Simulation summary

At the GGA-PBEsol level, CsNa2As (Fm-3m) shows a theoretical lowest direct band-gap energy E_dir of 0.577 eV. According to MACE-MPA-0 (machine-learned potential), BaNiGe2 (Cmcm) has a bulk modulus K of 57 GPa. According to WC, Co4Al3Ge (Pmmm) has a formation energy of -0.5 eV/atom. At the evGW@r2SCAN level, HgScAlSe2Te2 (C2) shows a theoretical bandgap of 2.2 eV. According to HSE, ordered KCaAs0.25P0.75 (I4mm) has a lattice constant a of 10.09 Å, a lattice constant b of 10.09 Å, a unit-cell parameter c of 15.09 Å, a crystallographic density Dx of 2.094 g/cm^3 and an average nearest-neighbor distance ⟨dNN⟩ of 3.010 Å. According to r²SCAN, Bi2SbAsS6Se2 (P1) (on the lattice of In2SbAsS6Se2) (remark: doubtful) has an average electron effective mass of 1.22 mₑ. According to PET-OMat-S (machine-learned potential), Ti5Co (P4/mmm) has a bulk modulus K of 116 GPa. According to r²SCAN, Cs4BeAsP (R3m) has an average electron effective mass of 0.35 mₑ. According to GGA-PBEsol, KBi2NbSe6 (C2/m) (remark: doubtful: the gap is so narrow that the bands may be crossed or inverted) has a theoretical lowest direct band-gap energy E_dir of 0.049 eV. At the r²SCAN level, LuTa3O9 (Pnma) (remark: without LO-TO splitting) shows an ω_max(Γ) of 909 1/cm. According to HSEsol, Sr5BiPO2 (Cm) (at the lattice parameters of Ba5BiPO2) has a theoretical lowest direct band-gap energy E_dir of 1.282 eV and a 50th-percentile optical transition energy of 3.450 eV. According to DFT-LDA, ordered Si1.5Ge0.5C (C222) has a mean density of states in a window of roughly ±0.4 eV centred on EF of 0.104 states/eV per atom. According to HSE, ordered GaAs0.875Sb0.125 (I-42m) (remark: doubtful: it includes the strain energy of another functional's geometry) has a formation energy of -0.4 eV/atom. According to r²SCAN, Mg6SnAl (P4/mmm) (at the lattice parameters of Mg6GaAl) has an average nearest-neighbor distance ⟨dNN⟩ of 3.024 Å and a mean distance d_avg of the 12 nearest atoms from the Sn site of 3.092 Å. At the r²SCAN level, BeZnHg3Te5 (Pm) (-1% biaxial strain in the (001) plane) shows a volume per atom of 31 Å^3/atom. At the mBEEF level, YHfFe2CGe2 (Cm) (remark: doubtful: it includes the strain energy of another functional's geometry) shows a formation energy of -0.5 eV/atom. At the r²SCAN level, Ba2Mg4AlSn3 (P-4m2) shows a formation energy of -0.5 eV/atom. At the PET-MAD-S 1.6+D3(BJ) (machine-learned potential) level, CuBSi4N4 (P-43m) shows a volume per atom of 24 Å^3/atom. At the WC level, RhCo3Al4 (P4/mmm) shows a mean density of states in a window of roughly ±0.2 eV centred on EF of 0.493 states/eV per atom. At the PBEsol+DMFT level, L10 NiFe (P4/mmm) (under +3.38% shear between [100] and [001]) shows a largest lasting magnetic moment of any d shell in the paramagnetic regime of 2.070 Bohr magnetons and a largest instantaneous d-shell magnetic moment of 2.498 Bohr magnetons. At the r2SCAN+D3(BJ) level, SiCl2F3At (Cmce) (under an applied pressure of 0.5 GPa) shows a volume per atom of 22 Å^3/atom. At the HSE12s level, SrMgTi2N4 (P4mm) shows a theoretical bandgap of 2.0 eV. According to B1WC, ordered GaTe0.25Se0.75 (R3m) has a theoretical bandgap of 1.6 eV. According to WC, HfMnCoRh (F-43m) (+1% uniaxial strain along [001]) has a magnetization M of 1.2 μB per atom. According to r²SCAN, Cu2CdSiS3Se (Cm) has a harmonic average of the effective mass of holes over crystal directions of 0.537 mₑ, a Voigt–Reuss–Hill shear modulus of 29.69 GPa, an E_VRH of 79.00 GPa, a Voigt-Reuss-Hill Poisson ratio ν_VRH of 0.330 and a longitudinal sound velocity vl (polycrystalline) of 5.033 km s⁻¹. According to GGA-PBEsol, Ag2FeCuAs2O8 (P-4) has a magnetization M of 0.4 μB per atom. According to vdW-DF-cx, MnZn (P4/mmm) (remark: doubtful) has a magnetization M of 1.4 μB per atom. At the r²SCAN level, Pb2V3O8 (C2/m) shows a mean distance d_avg of the 6 nearest atoms from the V site of 1.948 Å. According to PET-OMat-S (machine-learned potential), Cs2NiBrCl5 (I4mm) (biaxially strained by +2.4% in the (001) plane, cell otherwise fixed) has a total energy per atom referenced to zero strain of 2.438 meV/atom and a mean biaxial stress (tension positive) of 0.467 GPa. At the HSE level, Co2B3 (P6_3/mmc) (remark: without LO-TO splitting) shows an ω_max(Γ) of 734 1/cm. At the PET-OMat-S (machine-learned potential) level, KInP2S7 (C2) (under an applied pressure of 1 GPa) shows a volume per atom of 25 Å^3/atom. Measurements on KInP2S7 (C2) at ambient pressure find a volume of 24.74 Å³/atom (diffraction). At the r2SCAN-L level, AuInF5 (P4/n) (remark: doubtful: differences from other cells or methods may come from unequal k-meshes, smearings or other settings) shows a mean density of states in a window of roughly ±0.4 eV centred on EF of 0.256 states/eV per atom.